DFT-LDA run on tetragonal HfTiMoCu intermetallic (P4mm), (110)-oriented surface, 9.1 Å thick finished: electronic density of states near the Fermi level (within about 0.2 eV) = 1.005 states/eV per atom
HSE06 hybrid DFT run on tetragonal SrTiO3 (I4/mcm), Bi substituting for Ti, 1 in 8 finished: calculated maximum gap around the Fermi energy = 1.606 eV, calculated electronic gap between occupied and empty levels = 0.000 eV; vs lab value: undoped SrTiO3 (perovskite, I4/mcm): band gap = 3.26 eV (single crystal, 3 K, optical absorption)
DFT (PBEsol) run on Ca3Mg2In2, (001) film, about 10 Å thick (on the ordered crystal's own axes), with Ba for the outermost Ca finished: electronic density of states near the Fermi level (within about 0.2 eV) = 0.709 states/eV per atom
HSE06 hybrid DFT run on tetragonal Ti2Ta2NbRu5 intermetallic (P4/mmm), (101)-oriented surface, 12.0 Å thick (remark: doubtful: it includes the strain energy of another functional's geometry) finished: specific surface energy = 2.97 J m⁻²
PET-OMat-S (machine-learned potential) run on monoclinic Cd2ZnSSe2 (Pm), V_Cd^{×} defect (site 2 of 4), 48 atoms per supercell, pure elements as reference finished: formation enthalpy = 2.40 eV
DFT-LDA run on hexagonal CaCuIn intermetallic (P-62m), (10-10)-oriented surface, 6.4 Å thick finished: calculated energy band gap = 0.00 eV
DFT (PBEsol) run on orthorhombic cesium nickel sulfide Cs2Ni3S4 (Fmmm), (110)-oriented surface, 5.0 Å thick finished: maximum site-projected spin moment = 0.581 Bohr magnetons
HSE06 hybrid DFT run on tetragonal lithium magnesium titanium oxide Li2MgTiO4 (I-4m2), V_O^{×} defect (6-fold site), 40 atoms per supercell, pure elements as reference (remark: doubtful: it includes the strain energy of another functional's geometry) finished: formation enthalpy = 6.23 eV
vdW-DF3-opt1 run on hexagonal Ti4SiC2As (P-6m2), (11-20)-oriented surface, 7.7 Å thick finished: work function Φ = 4.04 eV
DFT (PBEsol) run on rhombohedral gold tin antimonide Au2SnSb2 (R-3m), (0001)-oriented surface, 8.0 Å thick finished: electronic density of states near the Fermi level (within about 0.2 eV) = 0.958 states/eV per atom
DD-r2SCANH run on trigonal Al8AsSb7 (P3m1), B_Al defect (site 6 of 8), 1 of 32 replaced finished: calculated maximum gap around the Fermi energy = 0.939 eV, calculated electronic gap between occupied and empty levels = 0.939 eV
MACE-MPA-0 (machine-learned potential) run on tetragonal VCoPt14 intermetallic (P4/mmm), Vac_Pt^{×} defect (site 4 of 5), 32 atoms per supercell, pure elements as reference finished: formation enthalpy = 1.26 eV
DFT (PBEsol) run on cubic Ag4TeO4S (P2_13), P_S defect, 1 of 4 replaced finished: substitution energy E_sub = -1.91 eV
HSE06 hybrid DFT run on monoclinic calcium vanadium oxide Ca5VO6 (C2/m) (remark: not the ground state) finished: unit-cell edge length a = 5.771 angstrom, b = 9.995 angstrom, c-axis length = 5.762 angstrom
r2SCAN meta-GGA run on monoclinic iridium diphosphide (IrP2) (P2_1/c), Sb_P defect (site 2 of 2), x_Sb = 3.12% finished: unit-cell edge length a = 5.802 angstrom, b = 5.833 angstrom, c-axis length = 5.895 angstrom, mean dopant–neighbour distance over the 4 closest atoms = 2.514 angstrom, lattice volume change on a per-atom basis = 1.378 %
r2SCAN+rVV10 run on rhombohedral mercury manganese fluoride HgMnF6 (R-3), V_F^{×} defect, 32 atoms per supercell, pure elements as reference finished: formation enthalpy = 3.14 eV
DFT (PBEsol) run on tetragonal Sc3TaCo4 intermetallic (P4/mmm), Pt_Co defect (8-fold site), 1 of 16 replaced finished: near-EF spin polarization = 5.94 %
DFT (PBEsol) run on rhombohedral Hf3Zr2CN4 (R3m), V_Zr^{×} defect (site 1 of 2), 30 atoms per supercell, pure elements as reference finished: formation enthalpy = 3.32 eV
DFT (PBEsol) run on PtPd2Te3Se3, neutral Pt-on-Te antisite in a sheet, 36-atom cell finished: calculated maximum gap around the Fermi energy = 0.714 eV, calculated electronic gap between occupied and empty levels = 0.714 eV
PET-OMAD-S (machine-learned potential) run on tetragonal SrCa2Zn2 intermetallic (I4/mmm), (100)-oriented surface, 4.9 Å thick finished: specific surface energy = 0.36 J m⁻²
v2-sregTM run on MgTaRu2 (Fm-3m) finished: electronic density of states near the Fermi level (within about 0.4 eV) = 0.724 states/eV per atom
r2SCAN meta-GGA run on Ca4La2As3O2 (I4/mmm) finished: average volume per atom = 23.1 Å3/atom
Stillinger-Weber (force field) run on monoclinic Hg2Zn6S6TeSe (Pm) finished: bulk modulus B0 = 84 GPa
r2SCAN+rVV10 run on rhombohedral lanthanum iron palladium oxide La2FePdO6 (R-3) (remark: not the ground state) finished: total magnetic moment per atom = 0.40 μB/atom